{"formula": "lithium tetrachlorozincate", "sg": "I-42m", "xc": "r²SCAN+rVV10", "magnetization M [μB per atom]": 0.0}
{"formula": "WTeO₆", "sg": "R-3", "xc": "HSE", "calculated electronic band gap [eV]": 3.5}
{"formula": "Co3NiH", "sg": "Pm-3m", "xc": "GGA-PBEsol", "density [g/cc]": 9.02, "DOS(E_F) [per eV per atom]": 0.84}
{"formula": "matlockite-type barium fluorochloride", "xc": "DD-r²SCANH with spin-orbit coupling", "calculated electronic band gap [eV]": 8.6}
{"formula": "Li₄Ba₃Si₂N₆", "sg": "C2/m", "xc": "r²SCAN", "enthalpy of formation [eV/atom]": -1.0}
{"formula": "Sr₂Co₂O₅", "sg": "Cmmm", "xc": "HSE", "mean atomic volume [A^3/atom]": 13, "experimental value": "Sr2Co2O5 (Ima2): volume = 13.36 Å³/atom (diffraction)"}
{"formula": "calcium stannate", "sg": "R-3", "xc": "HSE", "calculated electronic band gap [eV]": 4.8, "experimental value": "band gap = 4.4 eV (powder, optical absorption)"}
{"formula": "Cs₂TiTeSe₂", "sg": "Cmcm", "xc": "HSEsol", "calculated electronic band gap [eV]": 1.6}
{"formula": "NaInSn₂Sb₄", "sg": "I-4", "xc": "r²SCAN", "magnetization M [μB per atom]": 0.0}
{"formula": "K₂MnPdF₆", "sg": "P4/m", "xc": "r²SCAN+U", "mean atomic volume [A^3/atom]": 15}
{"formula": "GdWMoB₆", "sg": "Pmma", "xc": "r²SCAN", "magnetization M [μB per atom]": 0.8}
{"formula": "SrAlSbTe4", "sg": "P21", "xc": "r²SCAN", "density [g/cc]": 5.01, "decomposition energy (negative if stable) [meV per atom]": 118, "cohesive energy per atom [eV/atom]": 3.16}
{"formula": "KBiTi2O6", "sg": "R3", "xc": "r²SCAN+rVV10", "magnetization M [μB per atom]": 0.0}
{"formula": "Rb₂NaMnO₄", "sg": "P2₁/m", "xc": "GGA-PBE", "mean atomic volume [A^3/atom]": 18, "experimental value": "volume = 17.55 Å³/atom (293 K, diffraction)"}
{"formula": "TaRhB", "sg": "Cmcm", "xc": "r²SCAN", "remark": "the magnetic order is undecided", "max. atomic moment [μB]": 0.09, "saturation magnetisation μ_0M_s [T]": 0.03, "magnitude of the spin polarization at the Fermi level [%]": 14, "E(lowest non-FM order) − E(FM) [meV per magnetic atom]": 0.1}
{"formula": "beta-lithium phosphate", "xc": "r²SCAN", "density [g/cc]": 2.50, "decomposition energy (negative if stable) [meV per atom]": -152, "cohesive energy per atom [eV/atom]": 5.01, "experimental value": "density = 2.46 g/cm³ (lithiophosphate, measured specific gravity)"}
{"formula": "GaAsO₃", "sg": "P2₁", "xc": "DD-r²SCANH with spin-orbit coupling", "smallest vertical gap relative to the band gap E_g, both from DD-r2SCANH [eV]": 0.28}
{"formula": "Li₂Fe₅S₈", "sg": "P-4", "xc": "r²SCAN+rVV10", "calculated electronic band gap [eV]": 0.4}
{"formula": "ThPb", "sg": "P63/mmc", "xc": "r²SCAN", "calculated electronic band gap [eV]": 0.0}
{"formula": "CoCr₅S₈", "sg": "P-1", "xc": "r²SCAN", "density [g/cc]": 4.20, "decomposition energy (negative if stable) [meV per atom]": 17, "cohesive energy per atom [eV/atom]": 4.23}
{"formula": "KCuPdSe5", "sg": "P21/m", "xc": "HSE", "calculated electronic band gap [eV]": 1.8}
{"formula": "KLaTaMoO₆", "sg": "C2/c", "xc": "r²SCAN", "magnetization M [μB per atom]": 0.0}
{"formula": "ZrCo₃BeB", "sg": "P6/mmm", "xc": "r²SCAN", "mean atomic volume [A^3/atom]": 11}
{"formula": "Ba₂CoF₆", "sg": "Fm-3m", "xc": "PBEsol+U+V (U and V by linear response)", "maximum local magnetic moment (PBEsol+U+V) [μB]": 2.56}
{"formula": "Co₂CrTe₄", "sg": "C2/m", "xc": "r²SCAN", "max. atomic moment [μB]": 3.31, "saturation magnetisation μ_0M_s [T]": 0.33, "magnitude of the spin polarization at the Fermi level [%]": 60, "E(lowest non-FM order) − E(FM) [meV per magnetic atom]": 12}
{"formula": "K₂Cu₂GeS₄", "sg": "P2/c", "xc": "HSE", "magnetization M [μB per atom]": 0.0}
{"formula": "CsAl3S5", "sg": "P21", "xc": "GGA-PBE", "magnetization M [μB per atom]": 0.0}
{"formula": "MoNiP", "sg": "Pnma", "xc": "r²SCAN", "modulus of rigidity (G) [GPa]": 77, "Young's modulus E [GPa]": 209}
{"formula": "lanthanum tungsten nitride", "sg": "C2/c", "xc": "r²SCAN", "enthalpy of formation [eV/atom]": -1.2}
{"formula": "barium tetrahydroaluminate", "sg": "R-3m", "xc": "G0W0 with the Bethe-Salpeter equation (from r²SCAN)", "lowest G₀W₀-BSE excitation energy at Q = 0 [eV]": 5.99, "calculated exciton binding energy included in the optical gap [eV]": 0.66}
{"formula": "Lu₂Rh₆B", "sg": "Fm-3m", "xc": "r²SCAN", "density [g/cc]": 12.27, "decomposition energy (negative if stable) [meV per atom]": -67, "cohesive energy per atom [eV/atom]": 6.08, "DOS(E_F) [per eV per atom]": 0.60}
{"formula": "SbBr₄Cl", "sg": "P-1", "xc": "r²SCAN+D4", "enthalpy of formation [eV/atom]": -0.5}